First-principles data

With DFT (r2SCAN), we obtain for MnCo<sub>8</sub> [No. 139] a volume of 11.2 Å³/atom.
Calculations on perovskite thulium cobaltite with r2SCAN+rVV10 yield a volume of 9.8 Å³/atom. Experiment gives it a volume of 10.13 Å³/atom (diffraction).
Calculations on LiCaNi2Ge2 [Pmn2_1] with DFT (r2SCAN) yield a volume of 16.0 Å³/atom.
With r2SCAN+U, we obtain for GaV<sub>3</sub>O<sub>9</sub> [No. 12] a volume of 11.8 Å³/atom.
With HSEsol, we obtain for Cu<sub>3</sub>TaTe<sub>3</sub>S [No. 160] a volume of 24.6 Å³/atom.
Calculations on Pt<sub>2</sub>Cu [No. 62] with DFT (r2SCAN) yield a volume of 14.2 Å³/atom.
Calculations on ScWO4 [Cmmm] with r2SCAN+U yield a volume of 11.7 Å³/atom.
With r2SCAN+U, we obtain for MgCr<sub>2</sub>O<sub>4</sub> (magnesium chromite) [No. 227] a volume of 10.4 Å³/atom. When it is measured, the volume is 10.33 Å³/atom (diffraction).
With rev-vdW-DF2, we obtain for Ga<sub>5</sub>As<sub>3</sub>Te<sub>3</sub> [No. 25] a volume of 26.9 Å³/atom.
Calculations on Bi2FeGaO6 [P1] with r2SCAN+U yield a volume of 13.3 Å³/atom.
Calculations on Y<sub>2</sub>GaTe [No. 63] with hybrid DFT (HSE06) yield a volume of 26.4 Å³/atom.
Calculations on MgGeN<sub>2</sub> (magnesium germanium nitride) [No. 122] with r2SCAN+rVV10 yield a volume of 11.7 Å³/atom.
With r2SCAN+rVV10, we obtain for Sn<sub>4</sub>SbTe<sub>3</sub> [No. 139] a volume of 30.6 Å³/atom.
With DFT (r2SCAN), we obtain for FeCo<sub>4</sub>Ni<sub>7</sub> [No. 123] a volume of 10.7 Å³/atom.
With DFT (r2SCAN), we obtain for Ba2SnS4 [P21/c] a volume of 29.4 Å³/atom. As measured, Ba2SnS4 (Pna21) has a volume of 29.54 Å³/atom (diffraction).
Calculations on MgBeGe<sub>2</sub>As<sub>4</sub> [No. 82] with B3LYP yield a volume of 23.0 Å³/atom.
Calculations on maslovite (BiPtTe) with r2SCAN+rVV10 yield a volume of 25.0 Å³/atom.
Calculations on Hf<sub>2</sub>Pd<sub>3</sub>Zn [No. 164] with DFT (r2SCAN) yield a volume of 16.9 Å³/atom.
Calculations on MnRhGe [No. 62] with DFT (r2SCAN) yield a volume of 14.9 Å³/atom. In the lab, MnRhGe (Ima2) shows a volume of 14.71 Å³/atom (diffraction).
With DFT (r2SCAN), we obtain for NaGd4S5 [R-3m] a volume of 22.3 Å³/atom.
With DFT (r2SCAN), we obtain for LiCd2InSe4 [Pmn21] a volume of 27.6 Å³/atom.
Calculations on wolframite-type scandium tantalate with r2SCAN+D4 yield a volume of 11.6 Å³/atom.
Calculations on La<sub>2</sub>O<sub>2</sub>(CO<sub>3</sub>) (lanthanum oxycarbonate) [No. 40] with r2SCAN+rVV10 yield a volume of 14.2 Å³/atom.
With r2SCAN+rVV10, we obtain for HfIn [P4/mmm] a volume of 21.1 Å³/atom.